Calculated properties

PET-OMAD-S (machine-learned potential) run on RbKAuBi (P21/m) finished: lowest zone-centre optic mode frequency (negative when imaginary) = 11.40 cm^-1
HSE03 run on Ta₂Co (I4/mcm) (remark: without LO-TO splitting) finished: highest Γ-point phonon frequency = 328 cm^-1
HSE06 run on AlIn₃P₃Sb (Pm) finished: mass density = 4.627 g/cc, mean NN distance = 2.506 angstrom, lattice parameter a = 5.938 angstrom, unit-cell parameter b = 4.194 angstrom, c lattice constant = 8.447 angstrom, interaxial angle β in the conventional cell = 90.30 degrees
PBEsol run on NaCuS (P6₃/mmc) finished: electron effective mass = 0.09 m₀
PBEsol+D3(BJ) run on LiHgBr3 (C2/m), -0.5% biaxial strain in the (001) plane finished: mean atomic volume = 26.0 A^3/atom
PBEsol run on MoPt3 (Pmmn), +1.6% biaxial strain in the (100) plane finished: mean atomic volume = 15.2 A^3/atom
HSE06 run on VNi₂Si₃ (P4̄m2) finished: computed VBM–CBM gap = 0.00 eV
MACE-MPA-0 (machine-learned potential) run on Zr₆PtPd (Pm3̄) finished: mean atomic volume = 20.5 A^3/atom
r²SCAN run on MgZnCd₂Te₄ (Cm), +1.5% biaxial strain in the (010) plane finished: E_strain = 3.362 meV/atom, avg. in-plane stress (+ = tension) = 1.076 GPa
OFR2 run on Co₂HfSi₂ (I4/mmm) finished: computed VBM–CBM gap = 0.00 eV
AM05 run on BeMgCd2Te4 (Cm) finished: mean atomic volume = 31.0 A^3/atom
r²SCAN run on LuB₂C₂ (P4/mbm) finished: mass density = 7.561 g/cc, mean NN distance = 1.734 angstrom, lattice parameter a = 5.302 angstrom, c lattice constant = 3.447 angstrom, mean bond length between the Lu site and its 16 nearest neighbours = 2.658 angstrom [measured: a = 5.321, c = 3.447 Å (diffraction)]